Simulation summary

Formula & Space group & Case & Method & Remark & Result & lab value \\
\hline
LuPd$_{2}$ & I4/mmm & - & TPSS & doubtful & mean Fermi velocity 3.964 10⁵ m/s & - \\
MoSeTe & P-6m2 & - & PBE+D3(BJ) & - & elastic constant C33 68.94 GPa; elastic constant C44 26.57 GPa; hole mass (harmonic mean over directions) 0.786 m_e & - \\
Ge$_{3}$Si$_{3}$N$_{8}$ & P-6 & pressure: 10 GPa & HSEsol & - & computed smallest direct gap 4.851 eV & - \\
alpha-MoB$_{2}$ & - & - & SCAN & doubtful: it includes the strain energy of another functional's geometry & formation energy -0.23 eV/atom & formation enthalpy = -96.2 kJ/mol (hexagonal, 298 K) \\
Rb$_{2}$GeS$_{3}$ & C2/m & (001) in-plane biaxial strain of +1.5% & HSE06@PBE & - & computed band gap 3.34 eV & - \\
Hg2SeTe & P3m1 & - & PBEsol & doubtful & shear modulus (Hill average) 12.60 GPa; Young's modulus (Hill average) 34.61 GPa; elastic constant C11 62.30 GPa; elastic constant C12 41.02 GPa; elastic constant C13 31.19 GPa; elastic constant C33 77.19 GPa & - \\
InGa$_{3}$AlSb$_{5}$ & R3m & (0001) in-plane biaxial strain of +2% & PBE & - & lattice constant a 4.549 Å; lattice constant c 54.05 Å; density 4.937 g/cm³; mean distance to the nearest neighbour 2.717 Å; shortest distance from Ga to its first shell of neighbours 2.693 Å; longest distance from Ga to its first shell of neighbours 2.755 Å & - \\
MoReS$_{3}$Se & P3m1 & +3% biaxial (0001) strain at constant perpendicular cell length & PBE+D3(BJ) & - & density of states within about 0.2 eV of the Fermi level 0.590 states/eV per atom; energy relative to the unstrained cell 18.37 meV/atom; mean in-plane stress, positive in tension 5.029 GPa & - \\
Ag$_{6}$GeWS$_{8}$ & Pm & - & LDA+U & - & computed smallest direct gap 1.076 eV & - \\
Ta2NbSi6 & C222 & +2% biaxial strain in the (001) plane & WC & doubtful: the average over energy may be far from the value at the Fermi level itself, and can even change the other way & density of states within about 0.2 eV of the Fermi level 0.355 states/eV per atom & - \\
MnFeNi & I4mm & - & PET-OMat-S (machine-learned potential) & - & volume 11.3 Å³/atom & - \\
ZnIn2SiO6 & R-3 & +3% biaxial strain in the (0001) plane & PBE & - & lattice constant a 5.495 Å; lattice constant c 13.00 Å; density 6.142 g/cm³; mean distance to the nearest neighbour 1.942 Å; shortest distance from In to its first shell of neighbours 2.152 Å; longest distance from In to its first shell of neighbours 2.152 Å & - \\
wurtzite CuCl & P6$_{3}$mc & - & RPBE & - & volume 21.5 Å³/atom & volume = 21.25 Å³/atom (diffraction) \\
orthorhombic ZnSiN2 & Pna21 & +1% biaxial strain in the (001) plane, other dimensions held & r2SCAN & - & mean distance to the nearest neighbour 1.824 Å; shortest distance from Si to its first shell of neighbours 1.743 Å; longest distance from Si to its first shell of neighbours 1.762 Å & - \\
GaVS2Se2 & P2/m & - & PBE+D3(BJ) & - & shortest distance from V to its first shell of neighbours 2.344 Å; longest distance from V to its first shell of neighbours 2.485 Å & - \\
Zr$_{3}$WMo$_{2}$N$_{6}$ & P3m1 & - & PET-MAD-S 1.6 (machine-learned potential) & - & shear modulus (Hill average) 144.5 GPa; Young's modulus (Hill average) 367.7 GPa; elastic constant C11 389.0 GPa; elastic constant C12 153.5 GPa; elastic constant C13 212.3 GPa; elastic constant C33 552.9 GPa & - \\